DFT (r2SCAN) predicts that rhombohedral double perovskite Ba2BiSbO6 has a formation energy per atom of -2.24 eV/atom.

DFT-PBEsol gives CsRbAgInCl6 (F-43m) a formation energy per atom of -1.43 eV/atom.

DFT (LDA) predicts that Pb2HfTiO6 (R3m, no. 160) (remark: doubtful: it includes the strain energy of another functional's geometry) has a formation energy per atom of -2.76 eV/atom.

PBE+D3(BJ) gives ZnSnN2 (P-6m2) a formation energy per atom of 0.72 eV/atom.

PBE+D3(BJ) predicts that BiIn3Se2Te4 (Cm) has a formation energy per atom of -0.31 eV/atom.

PET-MAD-S 1.6 (machine-learned potential) gives MgZn2S2Se (P3m1) a formation energy per atom of -1.17 eV/atom.

rev-vdW-DF2 predicts that AuCl (aurous chloride) (I4/mmm, no. 139) has a formation energy per atom of 0.02 eV/atom. When AuCl (I41/amd) is measured, the formation enthalpy is -34.7 kJ/mol, or -0.18 eV/atom (298.15 K).

LAK predicts that IrPt2NiSi2 (R-3m) (remark: doubtful: it includes the strain energy of another functional's geometry) has a formation energy per atom of -0.06 eV/atom.

SevenNet-0 (machine-learned potential) gives Mg3CdZn2S6 (Pm, no. 6) a formation energy per atom of -1.07 eV/atom.

DFT (LDA) gives ZrTa7Si8 (Pmmm) (remark: doubtful: it includes the strain energy of another functional's geometry) a formation energy per atom of -0.32 eV/atom.

DFT-PBEsol gives LuAuSn (P63mc, no. 186) a formation energy per atom of -0.82 eV/atom.

DFT-PBEsol gives CoAgGe2 (Pmn21) a formation energy per atom of 0.02 eV/atom.

PET-OMAD-S (machine-learned potential) predicts that Ag2Zn (I4/mmm, no. 139) has a formation energy per atom of -0.06 eV/atom.

WC predicts that LaAlO3 (lanthanum aluminium oxide) (P3m1, no. 156) (remark: doubtful: it relaxed to a cell whose proportions differ from the given one's by over 8%) has a formation energy per atom of -2.97 eV/atom. In the lab, La2Al2O6 (R-3c) shows a formation enthalpy of -3588 kJ/mol (298 K).

DFT-PBE gives Ru2Ni2Cd3B2 (P4/mmm, no. 123) a formation energy per atom of 0.04 eV/atom.

DFT-PBEsol gives a nanosheet of MnGaAlS4 (remark: doubtful: it includes the strain energy of another functional's geometry) a formation energy per atom of -0.65 eV/atom.

SevenNet-l3i5 (machine-learned potential) predicts that TiAl (titanium monoaluminide) (P-6m2, no. 187) has a formation energy per atom of -0.29 eV/atom. In experiments on TiAl (P4/mmm), the formation enthalpy is -72.7 kJ/mol.

PBE+D3(BJ) gives ordered WS0.5Se1.5 (P-6m2, no. 187) a formation energy per atom of -0.65 eV/atom.

rev-vdW-DF2 predicts that PbGeCSe (R3m) has a formation energy per atom of 0.35 eV/atom.

MACE-MPA-0 (machine-learned potential) predicts that Li4PbSe2I2 (P4/mmm) has a formation energy per atom of -1.05 eV/atom.

MACE-MPA-0 (machine-learned potential) predicts that K2Sb2ZrS6 (P-3, no. 147) has a formation energy per atom of -0.94 eV/atom.

DFT-PBE gives Mn6RuPdN2 (P4/mmm, no. 123) (remark: doubtful) a formation energy per atom of -0.24 eV/atom.

DFT-PBEsol predicts that TaSiC2 (P3m1, no. 156) has a formation energy per atom of -0.01 eV/atom.

DFT (LDA) predicts that LaMgSi (I41md, no. 109) has a formation energy per atom of -0.43 eV/atom.